First-principles data

CaF2 [Pnma] by MS1 => calculated band gap 8.4 eV [lab value: CaF2 (fluorite, Fm-3m): band gap = 12.2 eV (low temperature)]
TaNbNi [Cmmm] by HSE06 => calculated band gap 0.0 eV
Al5N2As3 [I-4m2] by r2SCAN-L => calculated band gap 1.5 eV
scandium tantalate [I4_1md], at the lattice parameters of IrTaO4 by evGW0@r2SCAN => calculated band gap 5.3 eV
alpha-magnesium sulfate by r2SCANh => calculated band gap 7.6 eV
ZnHgTe2 [Pmn2_1], P = 1 GPa by r2SCAN => calculated band gap 0.5 eV
Zr4ZnSiC2 [P-6m2] by r2SCAN => calculated band gap 0.0 eV
W3Ti [Fm-3m] by PBEsol+DMFT => calculated band gap 0.0 eV
BeCdSn2Sb2As2 [Fmm2] by MGGAC => calculated band gap 0.0 eV
BaMgTiSe4 [P4/nbm] by HSE06 => calculated band gap 2.9 eV
CsTlO2 [R-3m] by HSEsol => calculated band gap 2.0 eV
W4Ni3 [P6/mmm] by HSEsol+SOC => calculated band gap 0.0 eV
Ga2Te5 [I4/m], +2.25% uniaxial strain along [100] by HSE06 => calculated band gap 1.7 eV [lab value: Ga2Te5 (I4/m): smallest direct gap = 1.36 eV (film, optical absorption corrected for scattering)]
CaAl2Te4 [I422] by HSE06 => calculated band gap 2.1 eV
Ca3GaN [Pm-3m] by HSE06 => calculated band gap 0.0 eV
Ba3Ga2O6 [I4/mmm], on the lattice of Sr3Ga2O6 by r2SCANh => calculated band gap 2.8 eV
Sb2CrO2Te3 [I4/mmm] by HISS => calculated band gap 0.0 eV
LiCd2GaS4 [I-42m], ε_biax = -3% in the (001) plane by HSE06 => calculated band gap 3.0 eV
Al3GaN2As2 [Cmm2] by r2SCAN => calculated band gap 0.0 eV
Sr2CdSb2 [Cmc21] by DD-r2SCANH => calculated band gap 1.5 eV
Hf2GaN [R3m] by HISS+SOC => calculated band gap 0.0 eV
TiMoNi [I4mm] by HSE06 => calculated band gap 0.0 eV
BaZnSiGe2 [I4mm] by HSE06 => calculated band gap 0.0 eV
CaCuO2 [P4/mmm], uniaxial [110] strain of +1.5% by PBEsol+DMFT => calculated band gap 0.0 eV [lab value: unstrained CaCuO2 (P4/mmm): band gap = 1.5 eV]
LuInN2 [I4_1/amd] by DD-r2SCANH => calculated band gap 2.2 eV
BaB2HfO6 [R-3c] by PBEsol => calculated band gap 4.8 eV
tilasite (CaMgAsO4F) by r2SCAN => calculated band gap 5.1 eV
Cs2KTlCl6 [Fm-3m] by rMGGAC => calculated band gap 3.6 eV
Zr2S2SeTe [P3m1] by HISS+SOC => calculated band gap 0.0 eV
rhombohedral boron nitride, ε_biax = -1.5% in the (0001) plane by r2SCAN+rVV10 => calculated band gap 4.7 eV [lab value: unstrained BN (3-layer polytype, R3m): optical gap = 5.95 eV (8 K, micro-photoluminescence)]
In4Si3GeO14 [Pm] by r2SCAN+rVV10 => calculated band gap 2.8 eV
sodium yttrium sulfide [I4_1/amd] by HSE06 => calculated band gap 3.1 eV [lab value: NaYS2 (R-3m): band gap = 4.01 eV (doped, band edge in photoluminescence excitation)]